DFT results

Formula & Space group & Case & Functional & Remark & Result & experimental value \\
\hline
SnTiY2O7 & Imma & - & DD-r2SCANH with spin-orbit coupling & - & calculated energy gap 5.44 eV & - \\
NiSn(BO3)2 & R-3 & - & r²SCAN & the magnetic order is undecided & magnetization M 0.00 Bohr magnetons per atom & - \\
WBi6O12 & R-3 & - & HSE06 & - & calculated smallest direct gap 3.66 eV; calculated band gap with SOC 2.82 eV & - \\
rhombohedral KNbO3 & R3m & - & r²SCAN & - & ε∞ (r2SCAN) 4.87 & KNbO3 (Amm2): electronic permittivity = 4.69 \\
SmSF & P4/nmm & - & r²SCAN & 4f moments left out & magnetization M 0.00 Bohr magnetons per atom & - \\
Au2La & P6/mmm & (0001) slab & r²SCAN & - & surface energy γ 0.91 J/m² & - \\
Mn12Lu2P7 & P-6 & (11-20) slab & r²SCAN & - & surface energy γ 1.67 J/m² & - \\
LaPdSb2 & P4/nmm & (102) surface & r2SCAN+rVV10 & - & WF 3.97 eV & - \\
Pt24Zr8B & P4mm & without spin polarization & r²SCAN & - & ΔHf -1.01 eV/atom & - \\
indium sesquioxide (In2O3) & C2/m & without spin polarization & r²SCAN & - & volume 13.2 A^3/atom & In2O3 (R-3c): volume = 12.61 Å³/atom (diffraction) \\
Mo & Im-3m & dilute Os solute & r²SCAN & - & E_sol(Os_Mo) 0.55 eV; ΔH_sol(Os on Mo site) at saturation 0.61 eV; relaxation volume of Os on the Mo site -1.5 Å³ & - \\
Zn4CdSe5 & I-4m2 & - & HSE06 & - & volume 24.3 A^3/atom & - \\
Sr2CaB2O6 & C2/c & - & HSE06 & - & calculated energy gap 6.32 eV & - \\
Y2CH2 & P-3m1 & - & r2SCAN+rVV10 & - & density 4.59 g/cm3; energy relative to competing phases -8 meV atom⁻¹; cohesion energy 4.91 eV/atom; density of states at the Fermi level 0.06 per eV per atom & - \\
Tl2Se3 & C2/c & - & r²SCAN & - & density 7.44 g/cm3; energy relative to competing phases 37 meV atom⁻¹; cohesion energy 2.61 eV/atom & - \\
SnZr4C2 & Cmcm & - & r²SCAN & - & Wulff shape elongation 1.06; flatness of the Wulff polyhedron 1; largest {hkl} Wulff area fraction 46 %; surface energy weighted by Wulff facet area fractions 1.699 J/m²; 5 nm particle formation energy -0.541 eV/atom; ECS sphericity 0.90 & - \\